DFT results

With hybrid DFT (HSE06), we obtain for MoTe4Br (P-1) a theoretical minimum direct energy gap of 1.37 eV, a theoretical Eg (with SOC) of 1.29 eV and a theoretical lowest direct bandgap including spin-orbit interaction of 1.32 eV. Calculations on CaYPt4 (F-43m) with DFT (r2SCAN) yield a wavelength of the dip in R(λ) of 660 nm and a R at the reflectance dip of 51 %. With DFT (r2SCAN), we obtain for Mg6Pd3Ag (P21/m) a mean Bader effective charge QB of Mg of 1.50 e, a mean Bader effective charge QB of Pd of -2.35 e and a mean Bader effective charge QB of Ag of -1.97 e. Calculations on Co2MnGe (P4/mmm) with DFT (r2SCAN) yield a ΔEf of -0.20 eV atom⁻¹. Experiment gives Co2MnGe (Fm-3m) a formation enthalpy of -126.4 kJ/mol (powder, 298 K, high-temperature direct synthesis calorimetry). With DFT (r2SCAN), we obtain for ScNiAl3 (P21/m) a ρ × λ (worst axis) of 28.1 ×10⁻¹⁶ Ω m². With r²SCAN+U, we obtain for trimanganese tellurate (R-3) a Weiss temperature of -79 K. In experiments on Mn3TeO6 (R-3), the Curie-Weiss temperature is -125 K (Mg3TeO6 type, fit above about 100 K, magnetic susceptibility). Calculations on RuAl6 (Cmcm) with DFT (r2SCAN) yield a ρ × λ (worst axis) of 66.0 ×10⁻¹⁶ Ω m². With DFT (r2SCAN), we obtain for CmP3O9·3H2O (P-6) a magnetic moment per Cm site of 6.58 μB. With r²SCAN+U, we obtain for MnCrF5 (C2/c) an elastic tensor component C44 of 24.7 GPa, an elastic tensor component C55 of 68.1 GPa, an elastic tensor component C66 of 16.7 GPa, an elastic tensor component C15 of 60.5 GPa, an elastic tensor component C25 of -17.9 GPa and an elastic tensor component C35 of -21.3 GPa. With DFT (r2SCAN), we obtain for Ti4AlC2P (P-6m2) a Ti 3d partial density of states at the Fermi level per eV per Ti atom of 0.83, an Al 3p partial density of states at the Fermi level per eV per Al atom of 0.17, a C 2p partial density of states at the Fermi level per eV per C atom of 0.056 and a P 3p partial density of states at the Fermi level per eV per P atom of 0.28. Calculations on BaAu2SnSe4 (C2221) with r²SCAN+rVV10 yield a theoretical minimum direct energy gap of 0.98 eV and a theoretical Eg (with SOC) of 0.88 eV. Calculations on yttrium orthoborate (Cmcm) with hybrid DFT (HSE06) yield a theoretical minimum direct energy gap of 7.12 eV and a theoretical Eg (with SOC) of 7.08 eV.